Calculated properties

- BiSO in I4/mmm: r²SCAN+D4 computed energy band gap 0.64 eV
- CsAg₂F₃ in Immm: r²SCAN computed energy band gap 0.95 eV
- Li2GaAlSe2S2 in C2, on the lattice of Li2InAlSe2S2: HSE06 (remark: without LO-TO splitting) maximum zone-center phonon frequency (no LO-TO splitting) 413 cm⁻¹
- ordered CsAsTe₀.₅S₀.₅Se₂ in P1: PET-MAD-S 1.6 (machine-learned potential) lowest optical-branch frequency at the BZ center (negative for an imaginary mode) 26.84 cm⁻¹
- Al₂GaB₂P₅ in Cm: LDA computed minimum direct band gap 0.291 eV
- TaAl₄ in I4/m: r²SCAN near-Fermi-level density of states (DOS, window half-width ≈ 0.2 eV) 0.511 states/eV per atom, Drude plasma energy ħω_p averaged over directions 4.282 eV, basal-plane Drude plasma energy ħω_p 4.679 eV, intraband plasma energy for polarisation parallel to the c axis 3.349 eV, bulk resistivity × MFP, directional mean 12.93 10⁻¹⁶ Ω m², bulk resistivity × MFP, basal plane 10.86 10⁻¹⁶ Ω m²
- TiAl₃Co₄ in Im3̄m: PBEsol near-Fermi-level density of states (DOS, window half-width ≈ 0.4 eV) 0.613 states/eV per atom, modulus of rigidity (Hill average) 97.13 GPa, aggregate Young's modulus Y (VRH) 250.3 GPa, highest zone-center phonon frequency of the computed cell 382.5 cm⁻¹, isotropic Poisson ratio (VRH) 0.288, polycrystalline longitudinal elastic wave velocity v_l 7.068 km/s
- Zr₅Co in P4/mmm, at the lattice parameters of Ti₅Co: r²SCAN+rVV10 near-Fermi-level density of states (DOS, window half-width ≈ 0.2 eV) 0.819 states/eV per atom
- ordered In₀.₅Ga₀.₅S in Pmn2₁, -2.4% axial strain along [010] at fixed cross-section: PBEsol (remark: doubtful: it relaxed to a cell whose proportions differ from the given one's by over 8%) strain energy per atom 5.876 meV atom⁻¹, uniaxial tensile stress (negative in compression) -3.862 GPa
- YSc₂N in R3̄m: PBEsol formation enthalpy -0.97 eV/atom
- Mo2CuNi in Pmm2: HSE06 computed energy band gap 0.00 eV
- Cd3HgTl4Cl4 in I-42m, +2.4% biaxial strain in the (001) plane: r²SCAN strain energy per atom 4.621 meV atom⁻¹, mean in-plane normal stress in the tension-positive convention 1.011 GPa
- Lu₅ScWO₁₂ in P1: PBEsol (remark: without LO-TO splitting) maximum zone-center phonon frequency (no LO-TO splitting) 799 cm⁻¹
- chalcopyrite ZnSiSb₂, (100) plane strained biaxially by +1%, remaining dimensions unchanged: DD-RSH-CAM computed minimum direct band gap 1.074 eV
- Fe₂Ni₃Ag in P4/mmm: PBEsol+DMFT highest long-lived on-site d-electron moment in the paramagnetic (PM) phase 2.238 μB, instantaneous d-shell moment (maximum over sites) 2.583 μB
- MgSbO2F in P21/m, +2% uniaxial strain along [001], other dimensions held: r²SCAN+rVV10 (remark: without LO-TO splitting) maximum zone-center phonon frequency (no LO-TO splitting) 677 cm⁻¹
- V₂GeN in P6₃/mmc: PBEsol lowest optical-branch frequency at the BZ center (negative for an imaginary mode) 106.8 cm⁻¹
- MgTe in P4₂/mnm, under 2 GPa pressure: B1WC computed minimum direct band gap 3.468 eV [experiment: MgTe (F-43m) at ambient pressure: band gap 3.6 eV]
- KICl₂ in R3̄m, at the lattice parameters of RbICl₂: PET-OMat-S (machine-learned potential) lowest optical-branch frequency at the BZ center (negative for an imaginary mode) -31.75 cm⁻¹
- Zr₂PtPd in Amm2: PBEsol cell volume per atom 18.6 Å3/atom
- SrTi2C2 in I4/mmm: MACE-MPA-0 (machine-learned potential) lowest optical-branch frequency at the BZ center (negative for an imaginary mode) 24.96 cm⁻¹
- BiSb₃O₆ in Pc: PBEsol formation enthalpy -1.32 eV/atom
- TaTi₂W₃ in P4/mmm: OFR2 near-Fermi-level density of states (DOS, window half-width ≈ 0.2 eV) 1.395 states/eV per atom
- SrZnGa in P6₃/mmc: HSEsol (remark: doubtful: it relaxed to a cell whose proportions differ from the given one's by over 8%) near-Fermi-level density of states (DOS, window half-width ≈ 0.2 eV) 0.512 states/eV per atom